Computed values

| Compound | Symmetry | observed | Functional | Result |
|---|---|---|---|---|
| BiCuMo2O8 | I-4, no. 82 | - | r2SCAN+rVV10 | volume per atom 12 Å³ per atom |
| sodium perrhenate | Cmcm, no. 63 | - | HSE | calculated energy band gap 5.9 eV |
| Li5Ru4Rh6Si5 | I4/mmm, no. 139 | - | GGA-PBE | volume per atom 12 Å³ per atom |
| VNiB3 | Cmcm | - | r²SCAN | volume per atom 8 Å³ per atom |
| BaLa2H7 | I4/mmm, no. 139 | - | r²SCAN | calculated energy band gap 0.0 eV |
| Pt9Pb | I4/mmm, no. 139 | - | r²SCAN | ΔHf 0.0 eV per atom |
| tetragonal thallium indium diselenide | I4/mcm, no. 140 | volume = 27.77 Å³/atom (diffraction) | HSE | volume per atom 29 Å³ per atom |
| NaTcCl6 | R-3 | - | r2SCAN+rVV10 | volume per atom 24 Å³ per atom |
| BiScO2Br2 | P4mm, no. 99 | - | r2SCAN+rVV10 | ΔHf -2.1 eV per atom |
| Cs2MnTiBr6 | P4/mmm, no. 123 | - | r2SCAN+U+rVV10 | ΔHf -1.7 eV per atom |
| FeMoO(PO4) | Imma, no. 74 | - | r2SCAN+U | calculated smallest valence-to-conduction band separation at the same k-point 2.15 eV |
| Cs3Rb3Se2S4 | P-62m, no. 189 | - | r2SCAN+rVV10 | volume per atom 38 Å³ per atom |